Computed values

[DFT-PBEsol] lead calcium titanium oxide PbCaTi2O6 in No. 121 (remark: doubtful): electron effective mass = 0.81 electron masses
[rev-vdW-DF2] AlB2N3 in No. 42: electron effective mass = 0.50 electron masses
[DFT-PBEsol] lead hafnium zirconium oxide Pb2HfZrO6 in No. 99: electron effective mass = 0.32 electron masses
[PBE+D3(BJ)] Mo2TeS3 in Cm, +1% uniaxial strain along [001]: electron effective mass = 0.59 electron masses
[mBJ] lithium tellurite in No. 9, +1% biaxial strain in the (100) plane, other dimensions held: electron effective mass = 1.35 electron masses
[AM05] lithium metathioborate in No. 160, at 2 GPa: electron effective mass = 0.44 electron masses
[vdW-DF-cx] 2H-molybdenum ditelluride in No. 194, +2.4% uniaxial strain along [1-100] (remark: doubtful): electron effective mass = 0.52 electron masses
[DFT-PBEsol] Cd6Se5Te in R3, +1% uniaxial strain along [0001]: electron effective mass = 0.05 electron masses
[rev-vdW-DF2] GaN in P63/mmc: electron effective mass = 0.20 electron masses; vs experiment: GaN (P63mc): electron mass 0.22 m_e (300 K, experimental literature value)
[DFT-PBE] potassium lanthanum titanium oxide KLaTi2O6 in No. 38, +3.6% shear strain between [001] and [100]: electron effective mass = 1.03 electron masses
[DFT-PBEsol] BaLa2HfO6 in R32: electron effective mass = 0.51 electron masses
[DFT-PBE] strontium zirconium tin oxide Sr2ZrSnO6 in No. 87, -1% biaxial strain in the (110) plane (remark: doubtful): electron effective mass = 0.48 electron masses
[DFT (LDA)] Pb2Hg6SeSTe6 in No. 160: electron effective mass = 0.24 electron masses
[DFT-PBEsol] NaBiS2 in R-3m, +1.6% biaxial strain in the (0001) plane: electron effective mass = 0.24 electron masses
[DFT (LDA)] SnGe2N4 in No. 74, +1% biaxial strain in the (001) plane: electron effective mass = 0.15 electron masses
[DFT-PBE] GeSiN2O in No. 9, +1.5% biaxial strain in the (001) plane: electron effective mass = 0.41 electron masses
[GLLB-SC] NaMgBO3 in No. 15, -0.5% uniaxial strain along [100]: electron effective mass = 0.52 electron masses
[DFT (r2SCAN)] H2ZnSO5 in No. 2, -1.2% biaxial strain in the (100) plane: electron effective mass = 0.49 electron masses
[DFT-PBEsol] ordered Hf0.5Ti0.5O2 in No. 12, +0.8% biaxial strain in the (001) plane: electron effective mass = 0.81 electron masses
[DFT-PBE] monoclinic zinc tungstate, +0.5% biaxial strain in the (001) plane: electron effective mass = 1.28 electron masses
[DFT (r2SCAN)] Mg2Cd2Se3Te in No. 156: electron effective mass = 0.16 electron masses
[DFT-PBEsol] SnGeSi2O8 in No. 143: electron effective mass = 0.57 electron masses
[DFT-PBE] strontium scandium silicide SrSc2Si2 in No. 99 (remark: doubtful): electron effective mass = 2.32 electron masses
[DFT-PBEsol] Y2ScInN4 in P2/m, -2.4% biaxial strain in the (001) plane, other dimensions held: electron effective mass = 0.24 electron masses
[DFT (LDA)] demicheleite-(Br) (bismuth sulfobromide), +3.6% uniaxial strain along [010]: electron effective mass = 0.41 electron masses
[DFT (LDA)] Si5GeN8 in Pm, +3% biaxial strain in the (001) plane: electron effective mass = 0.50 electron masses
[DFT-PBEsol] copper lead oxide Cu2PbO2 in No. 15, +2.25% shear strain between [001] and [010]: electron effective mass = 0.39 electron masses
[DFT-PBE] cubic diamond (carbon), -1% biaxial strain in the (001) plane: electron effective mass = 0.40 electron masses; vs experiment: unstrained C (diamond, Fd-3m): electron mass 0.386 m_e (single crystal, conductivity, time-resolved cyclotron resonance)
[r2SCAN+D3(BJ)] Bi2OSeCl2 in No. 115: electron effective mass = 0.29 electron masses
[GLLB-SC] B4 magnesium selenide, +1.8% shear strain between [0001] and [11-20]: electron effective mass = 0.24 electron masses
[PW91] CuAu-ordered Ga2AsP in P-4m2: electron effective mass = 0.05 electron masses
[DFT-PBEsol] zinc aluminum oxide Zn2Al2O5 in No. 194: electron effective mass = 0.30 electron masses